{"formula": "ScCuOS(11-20) surface", "sg": "R-3m", "case": "9.0 Å thin film", "xc": "HSE06", "ionization energy [eV]": 5.6}
{"formula": "InAlSe3", "case": "As substituting for Se (next to 3 Al) in a sheet, 8.33% As", "xc": "SCAN", "remark": "doubtful: the moment doesn't fit the electron count, so bands are partly filled on this k-mesh", "net spin moment of the cell [μB]": 0.793, "largest spin moment on one atom [μB]": 0.099}
{"formula": "calcium vanadium manganese oxide Ca2VMnO7", "sg": "Cm", "case": "neutral missing O atom (Va_O) (site 5 of 5), 33-site supercell", "xc": "r²SCAN", "net spin moment of the cell [μB]": 8, "largest spin moment on one atom [μB]": 2.389}
{"formula": "AgCuNiSn intermetallic", "sg": "Ama2", "case": "(0 1 0) facet, 4.5 Å thin film", "xc": "HSE06", "density of states within about 0.2 eV of the Fermi level [states/eV per atom]": 0.303}
{"formula": "indium gallium phosphide InGa2P3", "sg": "C2", "case": "(1 0 0) facet, 17.7 Å thin film", "xc": "GGA-PBEsol", "ionization energy [eV]": 5.2}
{"formula": "B2 VRu(1 1 0) surface", "case": "12.6 Å thin film", "xc": "SOGGA", "remark": "doubtful: it includes the strain energy of another functional's geometry", "surface energy [J/m²]": 2.8}
{"formula": "CuAlSeTe", "sg": "Cc", "case": "(010) surface, 12.2 Å film", "xc": "mTASK", "calculated band gap [eV]": 2.0}
{"formula": "Y6GeTe3Se2", "sg": "C2/m", "xc": "r²SCAN", "density of states within about 0.4 eV of the Fermi level [states/eV per atom]": 0.394}
{"formula": "sodium lutetium chloride Na3LuCl6", "sg": "R-3", "xc": "BLYP+D3", "remark": "doubtful: it includes the strain energy of another functional's geometry", "formation energy [eV per atom]": -2.4}
{"formula": "lanthanum platinum silicide LaPtSi2", "sg": "C2/c", "case": "Ge substitutional on Si (Ge_Si) (3-fold site), 1-in-16 replacement", "xc": "r²SCAN", "lattice constant a [Å]": 4.362, "lattice constant b [Å]": 16.97, "lattice constant c [Å]": 4.274, "mean distance from the doped site to its 3 nearest neighbours [Å]": 2.526, "change in volume per atom [%]": 0.419}
{"formula": "stishovite (silicon dioxide)", "experiment": "a = 4.179, c = 2.665 Å (powder), density = 4.287 g/cm³ (stishovite, X-ray density)", "xc": "r²SCAN", "lattice constant a [Å]": 4.183, "lattice constant c [Å]": 2.673, "density [g/cm³]": 4.266, "mean distance to the nearest neighbour [Å]": 1.762, "shortest distance between two atoms [Å]": 1.762}
{"formula": "Y3Zn4Al7 intermetallic", "sg": "C2/m", "case": "Ga substitutional on Zn (Ga_Zn) (9-fold site), 1-in-12 replacement", "xc": "r²SCAN", "substitution energy [eV]": -0.1}
{"formula": "Co2PtNi8 intermetallic", "sg": "C2/m", "case": "(0 0 1) facet, 10.7 Å thin film", "xc": "vdW-DF-C09", "remark": "doubtful: it includes the strain energy of another functional's geometry", "surface energy [J/m²]": 3.5}
{"formula": "Cs2AsF5(1 0 0) surface", "sg": "I4mm", "case": "16.5 Å thin film", "xc": "HSE06", "ionization energy [eV]": 7.0}
{"formula": "NbSn2 intermetallic", "sg": "I4/mcm", "case": "(1 0 1) facet, 10.8 Å thin film", "xc": "r²SCAN", "mean distance to the nearest neighbour [Å]": 2.820, "distance between the film's outermost nuclei [Å]": 9.389, "shortest distance between two atoms [Å]": 2.697}
{"formula": "hafnium zirconium tin sulfide HfZrSnS6", "sg": "R3", "xc": "HSE06+D3", "volume [Å³ per atom]": 23}